Computed values

| formula | space group | theory | remark | result | expt. |
|---|---|---|---|---|---|
| BaCuF4 | I4/mcm, tetragonal | r2SCAN+rVV10 | - | theoretical min. direct gap 2.61 eV | - |
| MnAc2GeO6 | Fm-3m, cubic | r2SCAN+U | - | theoretical min. direct gap 2.08 eV | - |
| Al2BiAs | I-42d, tetragonal | HSE06 | - | theoretical min. direct gap 1.40 eV | - |
| ordered YBr0.5Cl2.5 | P21/m, monoclinic | HSE06 | - | theoretical min. direct gap 4.88 eV | - |
| silver antimony diselenide | Fd-3m, cubic | HSE06 | - | theoretical min. direct gap 1.33 eV | - |
| Ra2PbPoO6 | C2/m, monoclinic | HSE06 | - | theoretical min. direct gap 1.98 eV; calculated density 9.60 g/cm3; energy above the convex hull of competing phases -12 meV atom⁻¹ | - |
| Ba4PbBr10 | Immm, orthorhombic | HSE06 | - | theoretical min. direct gap 4.70 eV | - |
| Li2SiS3 | Cmc21, orthorhombic | HSE06 | - | theoretical min. direct gap 4.35 eV | - |
| K3AuSn4 | Pmmn, orthorhombic | HSE06 | - | theoretical min. direct gap 0.89 eV | - |
| Lu3YTe6 | C2/m, monoclinic | HSE06 | - | theoretical min. direct gap 1.90 eV | - |
| K3CoO2 | P42/mnm, tetragonal | r2SCAN+U | - | theoretical min. direct gap 2.71 eV | - |
| perovskite calcium tantalum oxynitride | - | PBE | - | theoretical min. direct gap 0.82 eV | band gap = 2.4 eV (perovskite) |
| Na2CeCl6 | R-3 | HSE06 | - | theoretical min. direct gap 3.30 eV | - |
| ordered ZrI0.5Br1.5 | Pmn21, orthorhombic | HSE06 | - | theoretical min. direct gap 0.95 eV | - |
| NaPrTc2O6 | R32, rhombohedral | HSE06 | 4f levels left out | theoretical min. direct gap 2.73 eV | - |
| K2BiIO6 | R-3, rhombohedral | PBE | - | theoretical min. direct gap 1.25 eV | - |
| strontium disulfide | I4/mcm, tetragonal | HSE06 | - | theoretical min. direct gap 3.03 eV | - |
| LiSr2AlO4 | I-4, tetragonal | HSEsol | - | theoretical min. direct gap 5.84 eV; calculated density 4.34 g/cm3 | - |
| lithium metaborate | Pnma, orthorhombic | HSE06 | - | theoretical min. direct gap 7.43 eV | LiBO2 (P21/c): optical gap = 7.56 eV (vacuum-UV transmission cutoff) |
| lanthanum sulfochloride | P21/c, monoclinic | HSE06 | - | theoretical min. direct gap 4.05 eV | - |
| caesium hexafluorozirconate | P63mc, hexagonal | HSE06 | - | theoretical min. direct gap 9.32 eV | - |
| CsHgSbSe3 | Cmc21, orthorhombic | HSE06 | - | theoretical min. direct gap 1.84 eV | CsHgSbSe3 (Cmcm): band gap = 1.6 eV (powder, diffuse reflectance) |
| ilmenite-type sodium metaniobate | - | r2SCANh | - | theoretical min. direct gap 5.50 eV; calculated density 4.28 g/cm3; energy above the convex hull of competing phases -49 meV atom⁻¹ | NaNbO3 (Pbcm): smallest direct gap = 4.45 eV (295 K, spectroscopic ellipsometry); NaNbO3 (lueshite, Pbcm): density = 4.44 g/cm³ |
| Al(OH)F2 | C2, monoclinic | r²SCAN | - | theoretical min. direct gap 6.95 eV | - |